According to GGA-PBEsol, half-Heusler ScNiSb [F-43m] (+1.2% uniaxial strain along [001]) has a crystal density of 6.764 g/cm3, an average nearest-neighbor distance of 2.619 Å, a shortest Sb–X distance (X in the first shell) of 2.619 Å, a longest center-to-vertex distance in the Sb coordination polyhedron of 2.619 Å and an avg. transverse strain ε$_{T}$ of -0.267 %.

At the MACE-MPA-0 (machine-learned potential) level, TaSiN$_{2}$ [P3m1] shows a Hill shear modulus of 88.71 GPa, an E$_{VRH}$ of 234.5 GPa, an elastic modulus C$_{11}$ of 406.2 GPa, an elastic modulus C$_{12}$ of 193.8 GPa, an elastic modulus C$_{13}$ of 163.4 GPa and an elastic modulus C$_{33}$ of 227.0 GPa.

At the GGA-PBEsol level, α-gallium(III) nitride (biaxially strained by -0.8% in the (11$\bar{2}$0) plane) (remark: doubtful) shows a strain along the (11$\bar{2}$0) plane normal of 0.531 %.

At the RPBE level, TiAl$_{2}$ intermetallic [P$\bar{3}$m1] shows a density of states within about 0.2 eV of the Fermi energy of 0.970 states/eV per atom and an average Fermi velocity of 3.764 10⁵ m/s.

According to GGA-PBE, barium disilicide [P$\bar{3}$m1] (constrained to the CaSi$_{2}$ lattice) has a density of states within about 0.2 eV of the Fermi energy of 0.354 states/eV per atom and an average Fermi velocity of 5.984 10⁵ m/s.

At the GGA-PBEsol level, 2H-aluminum nitride (uniaxially strained by -1.5% along [1$\bar{1}$00]) shows a harmonic average of the effective mass of holes over crystal directions of 0.702 m₀, an energy difference ΔE with respect to the unstrained lattice of 2.380 meV atom⁻¹ and a uniaxial normal stress (compression negative) of -4.740 GPa.

At the WC level, breithauptite (nickel antimonide) [P6$_{3}$/mmc] (at a pressure of 15 GPa) shows a density of states within about 0.2 eV of the Fermi energy of 0.423 states/eV per atom.

According to GGA-PBEsol, B2 RuAl [Pm-3m] (+2.4% biaxial strain in the (001) plane, other dimensions held) (remark: doubtful) has an energy difference ΔE with respect to the unstrained lattice of 22.02 meV atom⁻¹.

According to GGA-PBEsol, lithium yttrium selenide (LiYSe$_{2}$) [R$\bar{3}$m] has an atomic volume of 22.2 Å³ per atom.

At the GGA-PBEsol level, zinc-blende AlAs [F-43m] (at 6 GPa) shows a harmonic average of the effective mass of holes over crystal directions of 0.255 m₀, a Hill shear modulus of 39.35 GPa, an E$_{VRH}$ of 104.0 GPa, an elastic modulus C$_{11}$ of 130.5 GPa and an elastic modulus C$_{12}$ of 79.92 GPa. In experiments on AlAs (F-43m) at ambient pressure, the shear modulus is 44 GPa and the Young's modulus is 116 GPa. In experiments on AlAs (zincblende, F-43m) at ambient pressure, the C11 is 119.9 GPa and the C12 is 57.5 GPa.

At the GW (G0W0@PBE) level, rock-salt strontium telluride [Fm$\bar{3}$m] (biaxially strained by +1.2% in the (111) plane) shows a calculated band-gap energy of 2.79 eV. Experiment gives unstrained SrTe (Fm-3m) a smallest direct gap of 3.6 eV (optical spectroscopy).

According to GGA-PBEsol, WRe intermetallic [Pm$\bar{3}$m] (remark: without LO-TO splitting) has an ω$_{max}$(Γ) of 90 cm^-1.